[PET-OMat-S+D3(BJ) (machine-learned potential)] Hg2TeSe (space group Pmn21): ΔE_f = -0.09 eV/atom
[GGA-PBEsol] GaAl2B2N5 (space group R3m), -2.25% isotropic strain within the (0001) plane: computed minimum direct band gap = 3.475 eV
[GGA-PBEsol] AgCo2Al3 (space group P4/mmm): volume = 12.8 Å³ per atom
[GGA-PBEsol] MnSi2 (manganese disilicide) (space group P6222): c13 = 140.0 GPa, c33 = 349.6 GPa, c44 = 78.28 GPa, largest atomic spin magnetic moment = 1.063 μB, Poisson's ratio ν_H in the Hill approximation = 0.279, speed of sound (longitudinal, polycrystalline) = 8.072 km s⁻¹
[vdW-DF] ScV5 (space group Cmmm), on the lattice of ScMo5: computed electronic band gap = 0.00 eV
[LDA] Sn4S5Se3 (space group Pm): computed minimum direct band gap = 0.886 eV; vs experiment: SnS1.25Se0.75 (alloy, P-3m1): optical gap = 1.71 eV (300 K, piezoreflectance)
[HSE] MoPt2 (space group Immm), -1.5% uniaxial deformation along [100]: lowest zone-center optical phonon frequency (negative if imaginary) = 112.4 cm^-1
[vdW-DF3-opt1] H5NI2 (space group Imm2) (remark: without LO-TO splitting): maximum zone-center phonon frequency (no LO-TO splitting) = 3125 cm^-1
[PBEsol+DMFT] Ta2W2Ti (space group C2/m): computed electronic band gap = 0.00 eV
[rev-vdW-DF2] ScZrIr2 (space group Cmmm): ΔE_f = -0.91 eV/atom
[HSE] LiFeCl4 (space group Cmmm): volume = 22.7 Å³ per atom
[r2SCAN-L] Na4Be4As3P (space group I4mm): volume = 16.7 Å³ per atom
[rVV10] HfTeS4 (space group C2/m): volume = 24.1 Å³ per atom
[r²SCAN] Si2S3O (space group C2), +3% isotropic strain within the (010) plane: strain energy = 10.16 meV/atom, average of the two in-plane principal stresses (tension taken as positive) = 2.523 GPa
[GGA-PBEsol] In6NP5 (space group P3m1): bulk modulus = 71 GPa
[GGA-PBEsol] SrIrZnGa (space group R3m): c13 = 29.83 GPa, c33 = 95.36 GPa, c44 = 14.68 GPa, intraband plasma frequency ω_p (isotropic average) = 4.308 eV, in-plane Drude plasma frequency = 5.086 eV, direction-averaged ρλ = 15.67 10⁻¹⁶ Ω m²
[mBEEF] TiTa4 (space group R-3m), -1.2% isotropic strain within the (0001) plane: DOS within ~0.2 eV of E_F = 1.473 states/eV per atom, strain energy = 4.569 meV/atom, average of the two in-plane principal stresses (tension taken as positive) = -3.098 GPa
[GGA-PBEsol] LaCuZnAl2 (space group I-4m2): bulk modulus = 84 GPa
[r²SCAN] InGa2Al3As4Sb2 (space group Cm), -3% uniaxial deformation along [100]: lowest zone-center optical phonon frequency (negative if imaginary) = 43.20 cm^-1
[r²SCAN] KBiSTe (space group R3m): lowest zone-center optical phonon frequency (negative if imaginary) = 58.78 cm^-1
[r²SCAN] Sc4Al3N7 (space group R3m): ΔE_f = -1.79 eV/atom
[HSE] Sc2Ni2Sn (space group Cmmm) (remark: without LO-TO splitting): maximum zone-center phonon frequency (no LO-TO splitting) = 225 cm^-1
[HSE] Cd4HgSSe4 (space group R3m): unit-cell edge length a = 4.313 angstrom, c-axis length = 52.82 angstrom, density = 5.844 g/cm3, average nearest-neighbor distance ⟨d_NN⟩ = 2.628 angstrom
[PBEsol+DMFT] NbAuAg (space group Cmme): highest long-lived on-site d-electron moment in the paramagnetic (PM) phase = 0.105 μB, largest instantaneous d-shell magnetic moment = 1.744 μB, effective mass enhancement = 1.077